DFT results

Crystal  Space group  Functional  Result  expt.
KZnP  P63/mmc  LAK  volume 24.6 Å^3/atom  volume = 24.48 Å³/atom (diffraction)
VNS4  P-1, #2  r2SCAN+rVV10  volume 21.1 Å^3/atom  -
TlScF4  Cmcm, #63  r2SCAN0  computed electronic band gap 6.53 eV  -
sodium peroxide  P63/mmc, #194  DFT-r2SCAN  D_calc 2.65 g cm⁻³; cohesive energy 3.14 eV/atom  Na2O2 (hexagonal, P-62m): density = 2.55 g/cm³
NaCl-type lanthanum bismuthide  -  DFT-r2SCAN  D_calc 7.82 g cm⁻³; cohesive energy 4.42 eV/atom; total density of states (TDOS) at EF 0.07 per eV per atom  -
La3Au2Ga5Al4  Immm, #71  a learned potential, on a structure that the potential relaxed and DFT didn't  mean atomic volume of the structure optimised with a machine-learned potential and not with DFT 20.21 Å^3/atom; formation energy from a machine-learning potential on its own relaxed structure without DFT relaxation -0.646 eV/atom; machine-learned force field energy above the hull of competing phases (MLFF-optimised geometry, not optimised by DFT) 57 meV per atom  -
mercury telluride  R-3m, #166  the learned potential PET-MAD, at its own relaxed structure and not DFT's  V (MLIP-relaxed) 37.63 Å^3/atom; MLFF formation energy at the MLFF-optimized geometry -0.023 eV/atom; energy above hull (E_hull) from relaxation with only a machine learning interatomic potential 191 meV per atom  -
Cs2Li2NiO4  P-1, #2  r2SCAN+rVV10  maximum magnetic moment on an individual atom 1.96 Bohr magnetons; spontaneous magnetization 0.00 T; E(lowest non-FM order) − E(FM) -16 meV per magnetic atom  -